Simulation summary

indium(III) sulfide (In₂S₃) (R3̄m), +1.5% biaxial strain in the (0001) plane; r2SCAN+rVV10; volume 23 A^3/atom; vs experiment: unstrained In2S3 (R-3c): volume 21.83 Å³/atom (diffraction)
scandium manganese tin silicide ScMn₆Sn₃Si₃ (P6̄m2), -1.2% biaxial strain in the (0001) plane; PBEsol; total magnetic moment per atom 0.9 μ_B/atom
WMoTe4 (Pm), +3% biaxial strain in the (001) plane; PBE+D3(BJ); D(E) averaged from about 0.4 eV below to about 0.4 eV above EF 0.369 states/eV per atom; elastic strain energy 21.73 meV per atom; ⟨σ∥⟩ (tension positive) 4.708 GPa
FeCoPdAu (Pmmm); SevenNet-l3i5 (machine-learned potential); Hill shear modulus 55.13 GPa; VRH-averaged elastic modulus E 150.6 GPa; Poisson's ratio from the Hill-averaged bulk and shear moduli 0.366; polycrystalline longitudinal sound velocity 4.624 km s⁻¹; vt (polycrystal) 2.127 km s⁻¹; Debye temperature from elastic constants 294.3 K
tantalum niobium vanadium nitride Ta₂NbV₃N₆ (P6̄), +3% biaxial strain in the (0001) plane; r²SCAN; unit-cell parameter a 5.220 Å; c-axis length 5.593 Å; calculated density 8.700 g/cm³; nearest-neighbor distance averaged over all atoms 2.022 Å; shortest Ta–X distance (X in the first shell) 2.158 Å; distance from tantalum to the furthest atom in its first coordination sphere 2.158 Å
Pb₄SSeTe₂ (Pmm2), +0.8% biaxial strain in the (010) plane; r²SCAN; unit-cell parameter a 4.475 Å; unit-cell edge length b 6.354 Å; c-axis length 8.987 Å; calculated density 7.766 g/cm³; nearest-neighbor distance averaged over all atoms 3.077 Å; shortest Se–X distance (X in the first shell) 3.042 Å
zinc-blende magnesium telluride; r²SCAN; computed direct band gap 3.101 eV; vs experiment: band gap 3.5 eV (quoted in the Experimental column of Table 1)
manganese(II) sulfide (MnS) (R3̄m), -3.6% biaxial strain in the (0001) plane, other dimensions held; PBEsol (remark: doubtful); elastic strain energy 28.04 meV per atom
magnesium zinc oxide Mg₂Zn₅O₇ (R3m), +1% biaxial strain in the (10-10) plane; r²SCAN; volume 12 A^3/atom
Ag-Ga compound AgGa (R3̄m); PBE (remark: doubtful); Fermi-surface average of vF 10.75 10⁵ m/s
Zn₃STe₂ (Cm), +1.5% biaxial strain in the (010) plane; PBE; unit-cell parameter a 7.362 Å; unit-cell edge length b 12.45 Å; c-axis length 7.361 Å; calculated density 5.043 g/cm³; nearest-neighbor distance averaged over all atoms 2.500 Å; shortest Te–X distance (X in the first shell) 2.606 Å
barium lead tin oxide BaPbSn₂O₆ (P4/mmm); r²SCAN; conduction-band effective mass 0.25 mₑ
La₈N₄S₃Se₃ (Pm); PBEsol; unit-cell parameter a 7.052 Å; unit-cell edge length b 4.045 Å; c-axis length 15.39 Å; calculated density 5.678 g/cm³; nearest-neighbor distance averaged over all atoms 2.570 Å; angle between the a and c axes of the conventional cell 90.95 deg
In3Ag5O4 (C2/m); MACE-MPA-0 (machine-learned potential) (remark: without LO-TO splitting); highest phonon wavenumber at q = 0 (without LO–TO splitting) 445 1/cm
Zr3N4 (I-43d); PBEsol; incompressibility 113 GPa; vs experiment: Zr3N4 (cubic (c-Zr3N4), I-43d): bulk modulus 219 GPa
HfSiC₂ (P3m1); WC; computed energy band gap 1.0 eV
barium zirconium hafnium oxide Ba₂ZrHfO₆ (P4/mmm), started as P4/mmm; vdW-DF-cx (remark: doubtful: it includes the strain energy of another functional's geometry); formation enthalpy -3.7 eV atom⁻¹
gallium(III) arsenide (GaAs); PBE; energy per atom referenced to the NiAs-type structure -352.8 meV per atom
K₂NbSbO₆ (Fm3̄m); PBE0@PBE; computed direct band gap 4.623 eV
GeSi3C3Sn (P3m1); rev-vdW-DF2; unit-cell parameter a 3.218 Å; c-axis length 25.40 Å; calculated density 4.544 g/cm³; nearest-neighbor distance averaged over all atoms 2.002 Å
tantalum niobium oxide Ta₃NbO₁₀ (Pm), -2.4% biaxial strain in the (010) plane; PBE; distance from niobium to the furthest atom in its first coordination sphere 2.184 Å; strain along the (010) plane normal 0.303 %
iridium palladium nickel silicide IrPd₂NiSi₂ (P3m1); PET-OMat-S (machine-learned potential); incompressibility 150 GPa
niobium nickel silicide NbNiSi (P4₂22); SevenNet-0 (machine-learned potential); formation enthalpy -0.2 eV atom⁻¹
hafnium trisulfide (HfS₃) (P2₁/m); PBE+D3(BJ); volume 20 A^3/atom
mercury zinc sulfide HgZn₃S₄ (Pm); r²SCAN; lowest zone-centre optic mode frequency (negative when imaginary) 31.02 1/cm
mercury zinc sulfide HgZnS₂ (P6₃mc); MACE-MPA-0+D3(BJ) (machine-learned potential); volume 23 A^3/atom
NaYC₂O₆ (C2), +1.6% uniaxial strain along [100], other dimensions held; MACE-MPA-0 (machine-learned potential); elastic strain energy 0.854 meV per atom; uniaxial tensile stress (negative in compression) 1.348 GPa
cadmium magnesium sulfide CdMg₄S₅ (R3m); PBEsol; conduction-band effective mass 0.24 mₑ
scandium aluminate (ScAlO₃) (Imma); rigid-ion Morse (force field); Hill shear modulus 93.86 GPa; VRH-averaged elastic modulus E 245.6 GPa; energy relative to the I4/mcm phase -129.0 meV per atom; Poisson's ratio from the Hill-averaged bulk and shear moduli 0.308; polycrystalline longitudinal sound velocity 9.133 km s⁻¹; vt (polycrystal) 4.809 km s⁻¹; vs experiment: ScAlO3 (perovskite, Pnma): shear modulus 140 GPa (isotropic aggregate), longitudinal speed of sound 10.08 km/s (isotropic aggregate value), transverse speed of sound 5.72 km/s (isotropic aggregate value)
WMoSe₃Te (P3m1); GLLB-SC; conduction-band effective mass 0.72 mₑ
WMoS₃Se (Cm), +0.75% biaxial strain in the (100) plane; r2SCAN+D3(BJ); mh* (harmonic average over directions) 0.723 mₑ; elastic strain energy 1.689 meV per atom; ⟨σ∥⟩ (tension positive) 2.049 GPa
B2 MgY; r²SCAN (remark: without LO-TO splitting); highest phonon wavenumber at q = 0 (without LO–TO splitting) 230 1/cm